With DFT (r2SCAN), we obtain for ZrMnAu6 in C2/m, #12 a heat of formation of -0.36 eV atom⁻¹.
With DFT (r2SCAN), we obtain for ScNiAlN in P4/nmm, #129 a heat of formation of -1.05 eV atom⁻¹.
With r²SCAN+rVV10, we obtain for ZrTe3 in Cmcm, #63 a heat of formation of -0.83 eV atom⁻¹.
With DFT (r2SCAN), we obtain for Ni2In3 in P-3m1, #164 a heat of formation of -0.22 eV atom⁻¹. As measured, Ni2In3 (P-3m1) has a formation enthalpy of -104 kJ/mol (at 298 K).
Calculations on Hf4Zr5 in I4/mmm, #139 with DFT (r2SCAN) yield a heat of formation of 0.08 eV atom⁻¹.
With r²SCAN+U, we obtain for Pu2I5 in C2/c a heat of formation of -1.48 eV atom⁻¹.
With r²SCAN+rVV10, we obtain for CsTlZn2Cl8 in R-3, #148 a heat of formation of -1.43 eV atom⁻¹.
Calculations on RbZn2SbH2 in Cmcm, #63 with DFT (r2SCAN) yield a heat of formation of -0.22 eV atom⁻¹.